DFT results

formula  space group  functional  remark  cell volume per atom [Å3/atom]  lab value
V2GeC  P63/mmc, No. 194  r2SCAN+D3  -  11.5  -
Ti5BaO11  P21/c, No. 14  B3LYP  -  12.2  volume = 11.77 Å³/atom (diffraction)
β-NaFeO2-type InLiS2  -  BEEF-vdW  -  23.5  volume = 22.43 Å³/atom (diffraction)
rutile MgF2  P42/mnm, No. 136  HSE06  -  11.0  volume = 10.88 Å³/atom (diffraction)
Sn2Ga2S5  Pna21, No. 33  vdW-DF-cx  -  22.9  volume = 23.33 Å³/atom (diffraction)
orthorhombic GeS  Pnma  LDA  -  19.0  volume = 20.54 Å³/atom (diffraction)
full-Heusler AlVMn2  -  PET-OMat (a learned potential that was trained on PBE), at its own relaxed structure and not DFT's  -  12.3  -
Pd3Si  Pnma  PBE+D3  -  14.3  -
WOF4  P-1, No. 2  PBE0  it relaxed far from the starting structure  19.4  WOF4 (C2/m): volume = 14.86 Å³/atom (diffraction)
Th3P4-type La3S4  -  r²SCAN  -  24.0  volume = 23.52 Å³/atom (diffraction)
AlB2-type ThSi2  -  r2SCANh  -  20.3  volume = 20.38 Å³/atom (diffraction)
ZrTe3O8  Ia-3, No. 206  B3LYP  -  16.5  volume = 15.06 Å³/atom (293 K, diffraction)
DyAs  Fm-3m  r²SCAN  -  24.4  volume = 24.14 Å³/atom (diffraction)
Ga3Nb5  I4/mcm, No. 140  optB88-vdW  -  17.0  volume = 16.78 Å³/atom (diffraction)
hexagonal P4O10  R3c, No. 161  HSE06  it relaxed far from the starting structure  18.3  volume = 14.48 Å³/atom (diffraction)
UB4  P4/mbm, No. 127  rVV10  -  9.9  volume = 9.96 Å³/atom (diffraction)
AuHf  P4/nmm, No. 129  rVV10  -  20.0  -
Ni2LuB2C  I4/mmm, No. 139  B3LYP  -  10.7  -
cubic PrH2  -  SCAN  -  14.2  volume = 13.80 Å³/atom (diffraction)
Ni2MnIn  Fm-3m  HSEsol  -  13.8  volume = 13.96 Å³/atom (diffraction)
zircon-type VLuO4  I41/amd, No. 141  HSE06  -  12.8  volume = 12.80 Å³/atom (298 K, diffraction)
FeB-type ThSi  -  HSE06+D3  -  23.2  volume = 24.08 Å³/atom (diffraction)
C16 Zr2Ni  I4/mcm  r2SCAN-L  -  18.5  volume = 18.32 Å³/atom (diffraction)
orthorhombic SiSe2  -  OFR2  -  28.4  volume = 28.28 Å³/atom (diffraction)